{"formula": "trigonal Ti4Mo2CN", "sg": "No. 164", "xc": "rSCAN", "density of states within about 0.2 eV of the Fermi level [states/eV per atom]": 0.814}
{"formula": "AlB2-type hafnium diboride", "sg": "No. 191", "case": "P = 2.5 GPa", "experiment": "HfB2 (P6/mmm) at ambient pressure: shear modulus 223 GPa (ceramic), Young's modulus 500 GPa (polycrystal)", "xc": "DFT (PBEsol)", "density of states within about 0.2 eV of the Fermi level [states/eV per atom]": 0.100, "shear modulus (Hill average) [GPa]": 260.8, "Young's modulus (Hill average) [GPa]": 594.0, "elastic constant C11 [GPa]": 637.9, "elastic constant C12 [GPa]": 74.89, "elastic constant C13 [GPa]": 138.9}
{"formula": "trigonal Ti3Ni2", "sg": "No. 164", "case": "lattice parameters set to Al3Ni2 values", "xc": "r2SCAN meta-GGA", "density of states within about 0.2 eV of the Fermi level [states/eV per atom]": 0.776, "spin polarisation near the Fermi level [%]": 37.90, "largest spin moment on one atom [μB]": 0.687}
{"formula": "tetragonal Si2N", "sg": "No. 136", "xc": "WC", "density of states within about 0.2 eV of the Fermi level [states/eV per atom]": 0.255}
{"formula": "SnGe", "sg": "F-43m", "xc": "DFT-LDA", "density of states within about 0.2 eV of the Fermi level [states/eV per atom]": 0.060}
{"formula": "tetragonal ordered Zr0.5Hf0.5C", "sg": "No. 123", "case": "lattice parameters set to ZrTaC2 values", "xc": "DFT (PBEsol)", "density of states within about 0.2 eV of the Fermi level [states/eV per atom]": 0.138}
{"formula": "rock-salt scandium arsenide", "xc": "PW91", "density of states within about 0.2 eV of the Fermi level [states/eV per atom]": 0.134}
{"formula": "rock-salt yttrium monosulfide", "sg": "No. 225", "case": "uniaxial [110] strain of +1%", "xc": "DFT (PBEsol)", "density of states within about 0.2 eV of the Fermi level [states/eV per atom]": 0.441, "mean Fermi velocity [10⁵ m/s]": 8.924, "Drude plasma energy (mean over directions) [eV]": 6.940, "resistivity times mean free path, ρλ (mean over directions) [10⁻¹⁶ Ω m²]": 9.764, "energy relative to the unstrained cell [meV/atom]": 0.367, "uniaxial stress, positive in tension [GPa]": 0.701}
{"formula": "trigonal Ag2CuAl", "sg": "No. 156", "xc": "r2SCAN meta-GGA", "density of states within about 0.2 eV of the Fermi level [states/eV per atom]": 0.261, "mean Fermi velocity [10⁵ m/s]": 9.042, "shear modulus (Hill average) [GPa]": 35.64, "Young's modulus (Hill average) [GPa]": 96.77, "elastic constant C11 [GPa]": 158.6, "elastic constant C12 [GPa]": 96.29}
{"formula": "hexagonal ordered Ta0.5Nb0.5C", "sg": "No. 187", "xc": "MS2", "density of states within about 0.2 eV of the Fermi level [states/eV per atom]": 0.443, "mean Fermi velocity [10⁵ m/s]": 6.013}
{"formula": "AlB2-type ZrB2", "sg": "P6/mmm", "case": "+0.5% biaxial strain in the (10-10) plane", "xc": "DFT (PBE)", "density of states within about 0.2 eV of the Fermi level [states/eV per atom]": 0.103}
{"formula": "trigonal TiTaC", "sg": "No. 156", "case": "lattice parameters set to TiWC values", "xc": "DFT (PBEsol)", "density of states within about 0.2 eV of the Fermi level [states/eV per atom]": 0.840, "mean Fermi velocity [10⁵ m/s]": 3.020, "Drude plasma energy (mean over directions) [eV]": 4.603, "Drude plasma energy (in the basal plane) [eV]": 4.701, "Drude plasma energy (along c) [eV]": 4.401, "resistivity times mean free path, ρλ (mean over directions) [10⁻¹⁶ Ω m²]": 8.012}
{"formula": "L10 PtZn", "sg": "P4/mmm", "xc": "r2SCAN meta-GGA", "density of states within about 0.2 eV of the Fermi level [states/eV per atom]": 0.204, "mean Fermi velocity [10⁵ m/s]": 12.13, "shear modulus (Hill average) [GPa]": 72.02, "Young's modulus (Hill average) [GPa]": 192.7, "elastic constant C11 [GPa]": 329.3, "elastic constant C12 [GPa]": 109.8}
{"formula": "C54-titanium disilicide", "case": "uniaxial [010] strain of -1.5%", "experiment": "unstrained TiSi2 (Fddd): plasma energy 4.2 eV (Drude fit to optical constants)", "xc": "DFT (PBEsol)", "density of states within about 0.2 eV of the Fermi level [states/eV per atom]": 0.361, "Drude plasma energy (mean over directions) [eV]": 5.183, "resistivity times mean free path, ρλ (mean over directions) [10⁻¹⁶ Ω m²]": 12.05, "energy relative to the unstrained cell [meV/atom]": 3.415, "uniaxial stress, positive in tension [GPa]": -5.327}
{"formula": "D022-TiGa3", "case": "+1% biaxial strain parallel to (001), zero out-of-plane strain", "xc": "DFT-LDA", "density of states within about 0.2 eV of the Fermi level [states/eV per atom]": 0.381, "mean Fermi velocity [10⁵ m/s]": 5.263, "energy relative to the unstrained cell [meV/atom]": 3.080, "mean in-plane stress, positive in tension [GPa]": 3.014}
{"formula": "RhCuAl2", "sg": "P4/mmm", "xc": "DFT (PBEsol)", "density of states within about 0.2 eV of the Fermi level [states/eV per atom]": 0.291, "mean Fermi velocity [10⁵ m/s]": 7.396, "shear modulus (Hill average) [GPa]": 73.27, "Young's modulus (Hill average) [GPa]": 191.7, "elastic constant C11 [GPa]": 229.7, "elastic constant C12 [GPa]": 131.6}
{"formula": "B11 TiAg", "sg": "P4/nmm", "case": "+3% biaxial strain in the (001) plane", "xc": "PBE+rVV10L", "density of states within about 0.2 eV of the Fermi level [states/eV per atom]": 0.454, "mean in-plane stress, positive in tension [GPa]": 3.633}
{"formula": "AlCu", "sg": "P63/mmc", "xc": "DFT-LDA", "density of states within about 0.2 eV of the Fermi level [states/eV per atom]": 0.258, "mean Fermi velocity [10⁵ m/s]": 7.839}
{"formula": "tetragonal CaNi2Si2", "sg": "No. 139", "xc": "PW91", "density of states within about 0.2 eV of the Fermi level [states/eV per atom]": 0.575}
{"formula": "cubic HfAu2Al", "sg": "No. 225", "xc": "r2SCAN meta-GGA", "density of states within about 0.2 eV of the Fermi level [states/eV per atom]": 0.283, "mean Fermi velocity [10⁵ m/s]": 8.566}
{"formula": "VNb2C", "sg": "P63/mmc", "xc": "DFT (PBEsol)", "remark": "not the ground state", "density of states within about 0.2 eV of the Fermi level [states/eV per atom]": 0.899, "spin polarisation near the Fermi level [%]": 4.47, "largest spin moment on one atom [μB]": 1.168}
{"formula": "cubic yttrium hexaboride", "sg": "No. 221", "case": "+4.5% biaxial strain parallel to (001), zero out-of-plane strain", "xc": "DFT (PBE)", "density of states within about 0.2 eV of the Fermi level [states/eV per atom]": 0.136}
{"formula": "HfTi2CN2", "sg": "P3m1", "xc": "DFT (PBEsol)", "density of states within about 0.2 eV of the Fermi level [states/eV per atom]": 0.352, "shear modulus (Hill average) [GPa]": 191.3, "Young's modulus (Hill average) [GPa]": 466.1, "elastic constant C11 [GPa]": 520.2, "elastic constant C12 [GPa]": 136.8, "elastic constant C13 [GPa]": 167.0}
{"formula": "breithauptite (nickel antimonide)", "sg": "No. 194", "case": "+3% strain along the [0001] axis, no transverse cell relaxation", "xc": "DFT-LDA", "density of states within about 0.2 eV of the Fermi level [states/eV per atom]": 0.468, "mean Fermi velocity [10⁵ m/s]": 6.555, "energy relative to the unstrained cell [meV/atom]": 9.126, "uniaxial stress, positive in tension [GPa]": 5.929}
{"formula": "Heusler LiPd2Ge", "sg": "Fm-3m", "xc": "r2SCAN meta-GGA", "density of states within about 0.2 eV of the Fermi level [states/eV per atom]": 0.409, "mean Fermi velocity [10⁵ m/s]": 7.801, "Drude plasma energy (mean over directions) [eV]": 7.315, "resistivity times mean free path, ρλ (mean over directions) [10⁻¹⁶ Ω m²]": 7.745}
{"formula": "tetragonal ordered Hf0.5Zr0.5MoN2", "sg": "No. 123", "xc": "rVV10", "density of states within about 0.2 eV of the Fermi level [states/eV per atom]": 0.641}
{"formula": "Ir2P", "sg": "Fm-3m", "xc": "r2SCAN meta-GGA", "density of states within about 0.2 eV of the Fermi level [states/eV per atom]": 0.266, "mean Fermi velocity [10⁵ m/s]": 11.02}
{"formula": "cubic Sc3InN", "sg": "No. 221", "case": "lattice parameters set to La3InN values", "xc": "DFT (PBEsol)", "density of states within about 0.2 eV of the Fermi level [states/eV per atom]": 0.783, "Drude plasma energy (mean over directions) [eV]": 2.137, "resistivity times mean free path, ρλ (mean over directions) [10⁻¹⁶ Ω m²]": 25.64}
{"formula": "cubic CoCuAl2", "sg": "No. 225", "xc": "DFT (PBEsol)", "density of states within about 0.2 eV of the Fermi level [states/eV per atom]": 0.509, "mean Fermi velocity [10⁵ m/s]": 5.606, "shear modulus (Hill average) [GPa]": 70.42, "Young's modulus (Hill average) [GPa]": 184.5, "elastic constant C11 [GPa]": 203.3, "elastic constant C12 [GPa]": 141.2}
{"formula": "MgNi2Sn", "sg": "Fm-3m", "xc": "WC", "density of states within about 0.2 eV of the Fermi level [states/eV per atom]": 0.511, "mean Fermi velocity [10⁵ m/s]": 6.342}
{"formula": "cubic aluminum", "sg": "No. 225", "case": "(001) plane strained biaxially by +1.5%", "experiment": "unstrained Al (Fm-3m): plasma energy 14.8 eV, plasma energy 14.76 eV (Drude parameter), plasma energy 15.3 eV (Drude fit to optical data), product of resistivity and mean free path 7.6 10⁻¹⁶ Ω m² (single crystal, by Fuchs' model, residual resistivity against thickness)", "xc": "DFT (PBE)", "density of states within about 0.2 eV of the Fermi level [states/eV per atom]": 0.392, "mean Fermi velocity [10⁵ m/s]": 14.95, "Drude plasma energy (mean over directions) [eV]": 12.46, "Drude plasma energy (in the basal plane) [eV]": 12.55, "Drude plasma energy (along c) [eV]": 12.29, "resistivity times mean free path, ρλ (mean over directions) [10⁻¹⁶ Ω m²]": 5.061}
{"formula": "trigonal WSi3C4", "sg": "No. 156", "xc": "SCAN", "density of states within about 0.2 eV of the Fermi level [states/eV per atom]": 0.232}